Computed values

Q: What does hybrid DFT (HSE06) give for CsKNaAs (P-3m1) (on the lattice of CsKNaP)?
A: The theoretical Eg^dir is 1.023 eV.

Task: estimate the MACE-MPA-0 (machine-learned potential) result for GdMnTiSn2 (I-4m2) (remark: not the ground state).
Answer: ΔEf -0.3 eV per atom

Task: estimate the DFT (r2SCAN) result for Mg4RhPd2Ag (R-3m, rhombohedral).
Answer: V/N 16 Å3/atom

Task: estimate the DFT (r2SCAN) result for AlB2-type ZrB2 (P6/mmm) (-2% uniaxial strain along [1-100]).
Answer: DOS near EF (about ±0.2 eV) 0.098 states/eV per atom, total energy per atom referenced to zero strain 7.232 meV per atom and σ (uniaxial, tension positive) -11.51 GPa

Q: What does DFT (r2SCAN) give for Hf4Mo (C2/m, monoclinic)?
A: The V/N is 21 Å3/atom.

Task: estimate the RS-DDH+SOC result for Li4Sn2S5O (Cm, monoclinic).
Answer: theoretical Eg^dir 2.456 eV

Task: estimate the AM05 result for Hf2PtNiSi4 (Pm, monoclinic) (-0.75% biaxial strain parallel to (001)).
Answer: V/N 14 Å3/atom

Task: estimate the DFT (PBEsol) result for Sc8AsP3S4 (R-3m, rhombohedral) (remark: without LO-TO splitting).
Answer: top zone-centre optical mode 353 cm-1

Q: What does DFT (r2SCAN) give for Sc5SiTe4 (I4/m) (+4.5% biaxial strain in the (001) plane)?
A: The lattice parameter along the a axis is 9.662 angstrom, the cell parameter along the c axis is 5.683 angstrom, the ρ is 4.778 g/cm³, the mean nearest-neighbour distance is 2.745 angstrom, the shortest Sc nearest-neighbour distance is 2.617 angstrom and the first-shell Sc bond distance (max.) is 3.486 angstrom.

Q: What does DFT (PBEsol) give for K5PdAgO2 (P4/mmm)?
A: The lowest optical phonon frequency at Γ (imaginary shown as negative) is 43.99 cm-1.

Q: What does DFT (r2SCAN) give for CrRh2 (Pnma, orthorhombic)?
A: The ΔEf is 0.0 eV per atom.

Task: estimate the hybrid DFT (HSE06) result for ordered Cd0.6Hg0.4S0.8Se0.2 (Imm2, orthorhombic).
Answer: theoretical energy gap 0.0 eV

Q: What does DFT (r2SCAN) give for Cr3AgSe8 (C2/m, monoclinic) (AFM, alternating (010) planes)?
A: The V/N is 24 Å3/atom.

Q: What does DFT (LDA) give for PbMg2Se2Te (Immm)?
A: The average electron effective mass is 0.29 m0.

Task: estimate the hybrid DFT (HSE06) result for Ba4YAsO8 (Cmmm, orthorhombic) (remark: doubtful: two programs disagree under PBEsol).
Answer: theoretical Eg^dir 4.922 eV

Q: What does PET-OMat-S (machine-learned potential) give for LuNi5 (P6/mmm, hexagonal)?
A: The V/N is 13 Å3/atom.
As measured, LuNi5 (P6/mmm) has a volume of 13.39 Å³/atom (diffraction).

Q: What does rev-vdW-DF2 give for Sn4SeS3Te4 (Cm)?
A: The ΔEf is -0.2 eV per atom.

Q: What does DFT (PBEsol) give for V5Se4 (I4/m) (+4.5% uniaxial strain along [100], other dimensions held)?
A: The theoretical energy gap is 0.0 eV.

Task: estimate the DFT (PBEsol) result for ZrRu7 (Fm-3m).
Answer: V/N 14 Å3/atom

Q: What does DFT (r2SCAN) give for RbTiBr3 (P6_3/mmc, hexagonal) (-2.4% biaxial strain parallel to (11-20)) (remark: doubtful: the k-mesh, or the interpolation on it, may be too coarse)?
A: The net magnetic moment μ is 0.3 Bohr magnetons per atom.

Task: estimate the DFT (LDA) result for Mn8Sn (I4/mmm, tetragonal) (-1% uniaxial deformation along [001]).
Answer: DOS near EF (about ±0.2 eV) 1.163 states/eV per atom

Task: estimate the mBJ result for wolframite-type InTaO4 (-2% biaxial strain parallel to (010)).
Answer: average electron effective mass 1.23 m0

Q: What does SCAN+rVV10 give for ordered Hf0.5Zr0.5SnS4 (P2/m, monoclinic) (strained +4.5% in shear between [100] and [010])?
A: The total energy per atom referenced to zero strain is 6.507 meV per atom and the shear component of the stress tensor is 1.955 GPa.

Task: estimate the DFT (PBEsol) result for CsRb2TcO4 (I-42m, tetragonal) (remark: doubtful: the cells may be in different spin or electronic states, so their differences needn't come from the stated change).
Answer: ΔEf -1.6 eV per atom